Simulation summary

* GeCSi10 in Cm, +1.12% shear strain between [010] and [001]: PBE (remark: without LO-TO splitting) highest optical phonon frequency at Γ 664 cm^-1
* SnSiO4 in Cmmm, -4.5% biaxial strain in the (100) plane: MACE-MPA-0 (machine-learned potential) (remark: without LO-TO splitting) highest optical phonon frequency at Γ 947 cm^-1
* In4P2AsN in R3m: GFN1-xTB (tight binding) (remark: without LO-TO splitting) highest optical phonon frequency at Γ 403 cm^-1
* magnesium zinc oxide MgZnO2 in R-3m, -0.5% uniaxial strain along [11-20]: PBEsol (remark: without LO-TO splitting) highest optical phonon frequency at Γ 616 cm^-1
* copper cadmium zinc oxide CuCd2ZnO4 in P3m1: PET-OMat-S (machine-learned potential) (remark: without LO-TO splitting) highest optical phonon frequency at Γ 521 cm^-1
* cobalt oxide Co3O4 in Fd-3m: PBE (remark: doubtful; without LO-TO splitting) highest optical phonon frequency at Γ 610 cm^-1; vs expt.: highest zone-centre phonon = 689.6 cm⁻¹ (polycrystal, 295 K, Raman)
* tin sulfide SnS2, atomically thin sheet, +0.75% biaxial strain in its plane: PBE+D3(BJ) (remark: without LO-TO splitting) highest optical phonon frequency at Γ 354 cm^-1
* cubic KNbO3, +2% biaxial strain in the (001) plane: MACE-MPA-0 (machine-learned potential) (remark: without LO-TO splitting) highest optical phonon frequency at Γ 447 cm^-1; vs expt.: unstrained KNbO3 (cubic, Pm-3m): highest zone-centre phonon = 815 cm⁻¹ (1180 K, LO3 mode, IR reflectance)
* Al3P2As in P3m1: PBE (remark: without LO-TO splitting) highest optical phonon frequency at Γ 430 cm^-1
* L12 Fe3Pt, +2% biaxial strain in the (001) plane, other dimensions held: EAM (force field) (remark: without LO-TO splitting) highest optical phonon frequency at Γ 240 cm^-1
* tantalum zirconium nitride TaZrN2 in P-6: PET-OMAD-S (machine-learned potential) (remark: without LO-TO splitting) highest optical phonon frequency at Γ 713 cm^-1
* NaSr2SiI in P4mm, +4.5% shear strain between [100] and [001]: PBEsol (remark: without LO-TO splitting) highest optical phonon frequency at Γ 278 cm^-1
* periclase (MgO), +3% biaxial strain in the (111) plane, other dimensions held: LDA (remark: without LO-TO splitting) highest optical phonon frequency at Γ 352 cm^-1; vs expt.: unstrained MgO (rocksalt, Fm-3m): highest zone-centre phonon = 401 cm⁻¹ (powder, IR absorption)
* YLuO3 in P-3m1: SevenNet-0 (machine-learned potential) (remark: without LO-TO splitting) highest optical phonon frequency at Γ 517 cm^-1
* Co2PtAl intermetallic in Pmmm: EAM (force field) (remark: without LO-TO splitting) highest optical phonon frequency at Γ 299 cm^-1
* magnesium zinc selenide Mg5Zn3Se8 in R3m: MACE-MPA-0 (machine-learned potential) (remark: without LO-TO splitting) highest optical phonon frequency at Γ 328 cm^-1
* Co2AgCu intermetallic in P-6m2: SevenNet-0 (machine-learned potential) (remark: without LO-TO splitting) highest optical phonon frequency at Γ 249 cm^-1
* MoSn2 in P6222: PBE (remark: without LO-TO splitting) highest optical phonon frequency at Γ 201 cm^-1
* rutile GeO2 in P4_2/mnm: TPSS (remark: without LO-TO splitting) highest optical phonon frequency at Γ 820 cm^-1; vs expt.: highest zone-centre phonon = 873 cm⁻¹ (rutile-type, 300 K, micro-Raman spectroscopy)
* PtCuAl2 intermetallic in Cm: SevenNet-0 (machine-learned potential) (remark: without LO-TO splitting) highest optical phonon frequency at Γ 351 cm^-1
* Pd3Ni5 intermetallic in P2/m: MEAM (force field) (remark: without LO-TO splitting) highest optical phonon frequency at Γ 268 cm^-1
* cadmium zinc oxide CdZn2O3 in I-4m2, +0.75% biaxial strain in the (001) plane: PET-MAD-S 1.6+D3(BJ) (machine-learned potential) (remark: without LO-TO splitting) highest optical phonon frequency at Γ 530 cm^-1
* zinc-blende GaN: PBE (remark: without LO-TO splitting) highest optical phonon frequency at Γ 513 cm^-1; vs expt.: highest zone-centre phonon = 552 cm⁻¹
* strontium ruthenium arsenide SrRu2As2 in I4/mmm: r²SCAN (remark: without LO-TO splitting) highest optical phonon frequency at Γ 279 cm^-1
* lead calcium niobium oxide PbCaNb2O6 in P4/mmm: MACE-MPA-0 (machine-learned potential) (remark: without LO-TO splitting) highest optical phonon frequency at Γ 604 cm^-1
* B1 LiH, +2% uniaxial strain along [111]: PBE (remark: without LO-TO splitting) highest optical phonon frequency at Γ 571 cm^-1; vs expt.: unstrained LiH (Fm-3m): highest zone-centre phonon = 590.4 cm⁻¹ (zone-centre TO phonon)
* WZ AlAs, +3% biaxial strain in the (0001) plane: CHGNet 0.3.0 (machine-learned potential) (remark: without LO-TO splitting) highest optical phonon frequency at Γ 213 cm^-1; vs expt.: unstrained AlAs (zinc blende, F-43m): highest zone-centre phonon = 363 cm⁻¹ (Raman)
* Pd2AgLi intermetallic in Fm-3m: PET-OMat-S (machine-learned potential) (remark: without LO-TO splitting) highest optical phonon frequency at Γ 312 cm^-1
* zinc-blende SiGe in F-43m, at 3 GPa: Tersoff (force field) (remark: without LO-TO splitting) highest optical phonon frequency at Γ 466 cm^-1; vs expt.: Si0.5Ge0.5 (diamond-type random alloy, Fd-3m): highest zone-centre phonon = 490 cm⁻¹ (film, 300 K, Raman scattering)
* MgSiO3 in C2/m, +3% biaxial strain in the (100) plane: rigid-ion Morse (force field) (remark: without LO-TO splitting) highest optical phonon frequency at Γ 883 cm^-1; vs expt.: unstrained MgSiO3 (R-3): highest zone-centre phonon = 802 cm⁻¹ (powder, 293 K, Raman spectroscopy)
* Zn2Hg2SeTe3 in Pm: SevenNet-0 (machine-learned potential) (remark: without LO-TO splitting) highest optical phonon frequency at Γ 162 cm^-1
* α-LiIO3, +2% biaxial strain in the (0001) plane, other dimensions held: PBE (remark: without LO-TO splitting) highest optical phonon frequency at Γ 765 cm^-1; vs expt.: unstrained LiIO3 (P63): highest zone-centre phonon = 848 cm⁻¹ (single crystal, E1 polar mode, Raman)